[HSE06@PBE] ZrGeSiS6 (P2): calculated smallest direct gap = 2.489 eV
[MACE-MPA-0+D3(BJ) (machine-learned potential)] Ba2ZrPbO6 (P4/mmm) (remark: without LO-TO splitting): highest zone-center phonon = 698 cm-1
[BLYP] WS2, sheet: calculated band gap = 1.45 eV
[r2SCAN] Cs2AgTaS4 (Fddd): hole mass (harmonic mean over directions) = 1.717 m_e
[PW91] VF2 (P42/mnm), +1% (001) biaxial strain (remark: without LO-TO splitting): highest zone-center phonon = 443 cm-1
[PBE] Au3InSn (P2/m), on the lattice of Au3InBi (remark: doubtful: the k-mesh, or the interpolation on it, may be too coarse): density of states within about 0.2 eV of the Fermi level = 0.305 states/eV per atom
[PBE] AlB2N3 (Cmc21), +2.4% shear deformation between [010] and [001]: energy relative to the unstrained cell = 3.175 meV/atom, shear stress = 5.765 GPa
[PBE] CuAlCr4S8 (F-43m): lattice constant a = 9.963 Å, density = 3.728 g/cm³, mean distance to the nearest neighbour = 2.321 Å [expt.: a = 9.941 Å (300 K, synchrotron powder XRD)]
[PET-MAD-S 1.6 (machine-learned potential)] RbBr2Cl (P4/mmm): elastic constant C11 = 17.90 GPa, elastic constant C12 = 9.96 GPa, elastic constant C13 = 0.85 GPa, elastic constant C33 = 52.13 GPa, elastic constant C44 = -1.70 GPa
[PBEsol] L21 FeCo2Si, +1% (001) biaxial strain (remark: doubtful): density of states within about 0.2 eV of the Fermi level = 0.879 states/eV per atom, spin polarisation near the Fermi level = -57.21 %
[r2SCAN] SrSnO3 (Imma): energy relative to the Pm-3m structure = -30.96 meV/atom
[r2SCAN] rock-salt CsBr, -3% (001) biaxial strain: volume = 46.5 Å³/atom